Calculated properties

We ran DFT (PBEsol) on SrLa2Sn3O9 in P-3m1 (at 10 GPa) and found that its volume is 13.3 Å³ per atom.

When CoMn in R-3m is calculated with PET-OMat-S (machine-learned potential), the volume is 10.4 Å³ per atom.

When Ag3Pt3Si2 in Pmmm is calculated with DFT (PBEsol), the volume is 15.1 Å³ per atom.

We ran DFT (PBEsol) on Ba₃Ga₃Si₂NbO₁₄ in P321 and found that its volume is 14.2 Å³ per atom.

We ran DFT (PBEsol) on Rb₂GeS₃ in C2/m and found that its volume is 30.0 Å³ per atom. As measured, it has a volume of 30.40 Å³/atom (296 K, diffraction).

When w-boron nitride (uniaxial strain ε = +3% along [0001]) is calculated with non-SCC DFTB (tight binding), the volume is 6.5 Å³ per atom. In experiments on unstrained BN (F-43m), the volume is 5.91 Å³/atom (diffraction).

We ran DFT (PBEsol) on ordered Sn₀.₅Ge₀.₅ in F-43m and found that its volume is 28.5 Å³ per atom.

We ran GFN1-xTB (tight binding) on ordered GaP₀.₂₅As₀.₇₅ in Pm and found that its volume is 23.6 Å³ per atom.